Computed values

compound & space group & theory & remark & formation enthalpy [eV atom⁻¹] & measured \\
\hline
Sc2IrNi3 & R-3m & HSE06 hybrid DFT & doubtful: it includes the strain energy of another functional's geometry & -0.59 & - \\
cubic lanthanum dihydride & - & DFT-LDA & - & -0.75 & formation enthalpy = -208 kJ/mol (roughly) \\
tetragonal ZrTiAu8 & P4/m & r2SCAN meta-GGA & - & -0.38 & - \\
orthorhombic Sn2Ge3 & Imma & DFT (PBEsol) & - & 0.06 & - \\
triclinic SnSi3S4Te4 & P1 & r2SCAN+D3(BJ) & - & -0.39 & - \\
orthorhombic BaLaAuTe3 & Cmcm & DFT (PBEsol) & - & -1.31 & - \\
rhombohedral CdHg3Te4 & R3m & MS-PBEl & doubtful: it includes the strain energy of another functional's geometry & -0.28 & - \\
cubic ScLiZnAl & F-43m & DFT (PBEsol) & - & -0.30 & - \\
rhombohedral Pd3TeSe5 & R3 & r2SCAN meta-GGA & - & -0.31 & - \\
Rh3Ga2Al & P4/mmm & AM05 & - & -0.85 & - \\
SnGe4Si7 & P3m1 & r2SCAN+SOC & - & 0.06 & - \\
tetragonal CaSnS2 & P4/mmm & r2SCAN meta-GGA & - & -1.44 & - \\
monoclinic MoZr2Se3Te3 & Cm & HSE06 hybrid DFT & not the ground state; doubtful: it includes the strain energy of another functional's geometry & -0.93 & - \\
monoclinic VAsP & C2/m & revTPSS & doubtful: it includes the strain energy of another functional's geometry & -0.55 & - \\
tetragonal V3Ta2WC6 & P4mm & SevenNet-0 (machine-learned potential) & - & -0.43 & - \\
TiNbCN & P-3m1 & r2SCAN-L & - & -0.99 & - \\
cubic Tl3TaS4 & I-43m & DFT-LDA & - & -0.67 & - \\
rhombohedral SnGe2Si5 & R3m & r2SCAN meta-GGA & - & 0.08 & - \\
KRbAg2O4 & Amm2 & MACE-MPA-0 (machine-learned potential) & - & -0.81 & - \\
monoclinic Ag2Ga2STe3 & C2 & DFT (PBEsol) & - & -0.28 & - \\
tetragonal Ba2LaO3F & P4/nmm & HSE06 hybrid DFT & - & -3.13 & - \\
orthorhombic Sr2CdAs2 & Cmc21 & AM05 & doubtful: it includes the strain energy of another functional's geometry & -0.93 & - \\
rhombohedral Pt2NiAl3 & R3m & DFT (PBEsol) & - & -0.63 & - \\
cubic Mo6GeSi & Pm-3 & TM & - & -0.32 & - \\
tetragonal Na2AuH5 & I4mm & PET-OMat-S (machine-learned potential) & - & -0.12 & - \\
Mg2ScTaO6 & R3 & MACE-MPA-0 (machine-learned potential) & - & -3.16 & - \\
orthorhombic MoPd2 & Cmcm & SevenNet-l3i5 (machine-learned potential) & - & -0.17 & - \\
tetragonal Mg6AgGa & I4/mmm & vdW-DF-cx & doubtful: it includes the strain energy of another functional's geometry & -0.08 & - \\
HfCuGe & P4/nmm & OFR2 & doubtful: it includes the strain energy of another functional's geometry & -0.53 & - \\
Hf3S4Te2 & C2/m & mBEEF & doubtful: it includes the strain energy of another functional's geometry & -1.40 & - \\
tetragonal Y3RhZn2 & P4/mmm & r2SCAN meta-GGA & - & -0.57 & - \\
monoclinic Zr2MoTiSi4 & Pm & HSE06 hybrid DFT & doubtful: it includes the strain energy of another functional's geometry & -0.72 & - \\